1. Tl2O3 [Ia-3]: r2SCAN+rVV10 ΔEf -0.84 eV/atom [measured: formation enthalpy = -394.6 kJ/mol (Mn2O3 type (D5_3), 298 K)]
2. NaCl-type NaI: HSEsol ΔEf -1.41 eV/atom [measured: formation enthalpy = -68 kcal/mol (298 K)]
3. zinc-blende ZnSe: PBE+D3 ΔEf -0.66 eV/atom [measured: formation enthalpy = -39.9 kcal/mol, or -0.865 eV/atom]
4. Bi₃O₄Cl [C2/c]: PBE0 ΔEf -1.20 eV/atom
5. YbCl2 [Pbca]: vdW-DF3-opt2 ΔEf -2.47 eV/atom [measured: formation enthalpy = -181.8 kcal/mol (298 K, second-law vapor pressure)]
6. Fe₂SiO₄ [Pnma]: r2SCAN+rVV10 ΔEf -2.04 eV/atom [measured: formation enthalpy = -1480 kJ/mol (298.15 K, HF solution calorimetry)]
7. δ-Y₂S₃: revTPSS ΔEf -2.21 eV/atom [measured: formation enthalpy = -1180 kJ/mol (298 K)]
8. RbBa₂P₅O₁₅ [Pc]: PBE0 ΔEf -2.59 eV/atom
9. CaCu5-type LaNi5 [P6/mmm]: revTPSS ΔEf -0.22 eV/atom [measured: formation enthalpy = -158.9 kJ/mol, or -0.2745 eV/atom (298 K)]
10. pyrochlore Nd₂Zr₂O₇: r2SCAN0 ΔEf -3.84 eV/atom [measured: formation enthalpy = -967.24 kcal/mol, or -3.8131 eV/atom (298 K)]
11. CoGa3 [P42/mnm]: BEEF-vdW, with its ensemble's spread ΔEf -0.20 eV/atom [measured: formation enthalpy = -118 kJ/mol, or -0.305 eV per atom (give or take 0.023, by high-temperature direct synthesis calorimetry)]
12. BaAg₂SnS₄ [I222]: RPBE ΔEf -0.75 eV/atom
13. α-SrTa₂O₆: revTPSS ΔEf -3.01 eV/atom
14. cubic perovskite BaTiO₃: HSEsol ΔEf -3.34 eV/atom [measured: BaTiO3 (P4mm): formation enthalpy = -1660 kJ/mol, or -3.441 eV/atom (298 K, Barin's thermochemical tables)]
15. C15 NbCo2 [Fd-3m]: HSE06+D3 ΔEf -0.01 eV/atom [measured: formation enthalpy = -13.7 kcal/mol (298 K)]
16. Zn₂Mo₃O₈ [P6₃mc]: rev-vdW-DF2 ΔEf -1.95 eV/atom
17. cotunnite-type PbBr₂: revPBE ΔEf -0.96 eV/atom [measured: formation enthalpy = -277.4 kJ/mol, or -0.9584 eV/atom (298 K)]
18. Ba2BiInS5 [Cmc21]: HSEsol ΔEf -1.42 eV/atom
19. V2C [Pbcn]: r2SCAN ΔEf -0.56 eV/atom [measured: V2C (phase not stated): formation enthalpy = -35.4 kcal/mol, or -0.512 eV/atom (298 K)]
20. L12 YPd₃: rev-vdW-DF2 ΔEf -0.89 eV/atom [measured: formation enthalpy = -316 kJ/mol (direct synthesis calorimetry)]
21. Pb₃Bi(PO₄)₃ [Cc]: HSE06+D3 ΔEf -1.99 eV/atom
22. chromite (FeCr₂O₄): revPBE+D3 (remark: D3 may have made this false) ΔEf -1.65 eV/atom [measured: formation enthalpy = -342 kcal/mol (spinel, 298 K)]
23. ScAu [Pm-3m]: PET-OMATPES (a learned potential that was trained on r2SCAN), at its own relaxed structure and not DFT's ΔEf -0.86 eV/atom [measured: formation enthalpy = -152 kJ/mol]
24. Cs₂AgBiBr₆ double perovskite: PBE ΔEf -1.15 eV/atom
25. VCo₃ [P6₃/mmc]: r2SCAN ΔEf -0.04 eV/atom
26. TbScO₃ [Pnma]: LDA ΔEf -3.92 eV/atom
27. UAs₂ [P4/nmm]: HSE06 ΔEf -1.07 eV/atom [measured: formation enthalpy = -252 kJ/mol (298 K)]
28. chalcopyrite CuInSe₂: r2SCAN ΔEf -0.56 eV/atom [measured: formation enthalpy = -200 kJ/mol]
29. marcasite FeTe₂ [Pnnm]: r2SCAN, corrected for spin-orbit coupling ΔEf -0.06 eV/atom [measured: formation enthalpy = -17.3 kcal/mol (ε, 298 K)]
30. LaSbS2Br2 [P21/c]: BLYP (remark: it relaxed far from the starting structure) ΔEf -1.37 eV/atom
31. CdSnP₂ chalcopyrite: vdW-DF-cx ΔEf -0.06 eV/atom [measured: formation enthalpy = -89.8 kJ/mol]
32. TlHgCl₃ [Pnma]: r2SCAN+D4 ΔEf -1.03 eV/atom